Simulation summary

When post-perovskite CaIrO3 (+0.5% isotropic strain within the (001) plane) is calculated with GGA-PBE, the cell volume per atom is 12 Å³/atom. Measurements on unstrained CaIrO3 (Cmcm) find a volume of 11.34 Å³/atom (298 K, diffraction).

When Ge7Se6Te (space group C2/m) is calculated with r²SCAN, the unit cell dimension a is 17.52 Å, the b is 4.012 Å, the c-axis lattice parameter is 9.810 Å, the density ρ is 5.765 g/cm^3, the mean NN distance is 2.764 Å and the angle between the a and c axes of the conventional cell is 112.0 °.

When GeTe (space group F-43m) is calculated with optB88-vdW, the formation energy is 0.1 eV/atom. In experiments on GeTe (R3m), the formation enthalpy is -7.8 kcal/mol (298 K).

When Co5Ag6Cu (space group P3m1) is calculated with EAM (force field), the lowest ω_opt(Γ) (< 0 if imaginary) is 24.02 cm^-1.

When an ultrathin sheet of MoS2 (biaxial strain ε∥ = +2.4%) is calculated with r²SCAN, the directional harmonic mean hole mass ⟨1/mh*⟩⁻¹ is 1.670 m₀, the strain-induced change in total energy is 17.23 meV/atom and the average in-plane stress σ2D (+ tensile, − compressive) is 3.887 N/m.

We ran GGA-PBE on Hf2TiNbN4 (space group R3m) (-2% biaxial strain in the (0001) plane) and found that its calculated band-gap energy is 0.0 eV.

When CrFeGa2 (space group P4/mmm) (+2.4% uniaxial strain along [110]) is calculated with GGA-PBE, the cell volume per atom is 14 Å³/atom.

When MnCoP (space group P-62m) is calculated with SevenNet-l3i5 (machine-learned potential), the formation energy is -0.6 eV/atom.

When ordered Ge0.125Si0.875 (space group Pmm2) (+4.5% [100]/[010] shear strain) is calculated with GGA-PBEsol, the mean NN distance is 2.356 Å, the minimum first-shell coordination distance d_min of Si is 2.348 Å and the longest Si–X distance (X = first-shell neighbor) is 2.396 Å.

We ran GGA-PBEsol on RuNi2Ge (space group Fm-3m) and found that its density of states N(E) averaged over approximately EF ± 0.2 eV is 1.392 states/eV per atom and its avg. Fermi velocity vF is 1.667 10⁵ m/s.

When ordered TaWSe2.5Te1.5 (space group P3m1) (+4.5% isotropic strain within the (0001) plane) is calculated with optB88-vdW (remark: doubtful: the average over energy may be far from the value at the Fermi level itself, and can even change the other way), the density of states N(E) averaged over approximately EF ± 0.4 eV is 0.394 states/eV per atom.

When MgSiNSb (space group P3m1) (uniaxial strain ∥ [0001]: +2%) is calculated with GGA-PBEsol, the strain-induced change in total energy is 2.329 meV/atom and the axial stress under uniaxial loading (tensile positive) is 1.832 GPa.

When Li4NiHg2Sn (space group R3m) (-0.8% uniaxial strain along [0001]) is calculated with PET-OMat-S (machine-learned potential), the cell volume per atom is 17 Å³/atom.

We ran PET-OMat-S (machine-learned potential) on ordered GaP0.875Sb0.125 (space group Cm) (remark: without LO-TO splitting) and found that its highest optical phonon frequency at Γ is 363 cm^-1.

We ran optB86b-vdW on fcc Ni and found that its C12 is 171.7 GPa, its C44 is 134.6 GPa, its maximum atom-resolved spin moment is 0.614 μB, its ν (Hill average) is 0.301, its speed of sound (longitudinal, polycrystalline) is 6.094 km/s and its polycrystalline shear wave velocity is 3.253 km/s. In experiments on it, the C12 is 147.3 GPa (single crystal, 293 K, adiabatic), the C44 is 118 GPa (fcc, single crystal), the ordered moment is 0.6 μB (fcc, for Ni, 0 K, neutron diffraction), the Poisson's ratio is 0.3 (fcc, 298 K), the longitudinal speed of sound is 5.63 km/s (polycrystal, 293 K) and the transverse speed of sound is 3 km/s (polycrystal, 295 K).

When rock-salt ZnO is calculated with PW91, the calculated band-gap energy is 1.0 eV. Experiment gives ZnO (wurtzite, P63mc) a band gap of 3.2 eV.

We ran r²SCAN on Zr4Al3C6 (space group P63/mmc) (uniaxial strain ∥ [0001]: -3%) and found that its density of states N(E) averaged over approximately EF ± 0.4 eV is 0.083 states/eV per atom, its strain-induced change in total energy is 12.98 meV/atom and its axial stress under uniaxial loading (tensile positive) is -11.23 GPa.

We ran AM05 on LaFe3O6 (space group P3m1) (remark: not the ground state) and found that its magnetic moment per atom is 1.5 μB per atom.

When In2NP (space group P3m1) (+1.6% isotropic strain within the (10-10) plane) is calculated with GGA-PBEsol, the density of states N(E) averaged over approximately EF ± 0.2 eV is 0.131 states/eV per atom, the strain-induced change in total energy is 4.405 meV/atom and the mean in-plane normal stress in the tension-positive convention is 2.261 GPa.

When Ta2Nb3VN6 (space group P3m1) (+2% uniaxial strain along [1-100]) is calculated with PET-MAD-S 1.6 (machine-learned potential), the cell volume per atom is 11 Å³/atom.

When In2AuAlSb4 (space group P-4m2) is calculated with MACE-MPA-0 (machine-learned potential) (remark: without LO-TO splitting), the highest optical phonon frequency at Γ is 274 cm^-1.

We ran DFT-LDA on ZnSiN2 (space group P-6m2) and found that its lowest ω_opt(Γ) (< 0 if imaginary) is -220.8 cm^-1.

We ran rev-vdW-DF2 on Y2Ge2O5 (space group P-3m1) and found that its directional harmonic mean hole mass ⟨1/mh*⟩⁻¹ is 1.634 m₀.

When ordered In0.6Ga0.4N (space group C2/m) is calculated with GGA-PBE, the directional harmonic mean hole mass ⟨1/mh*⟩⁻¹ is 0.580 m₀.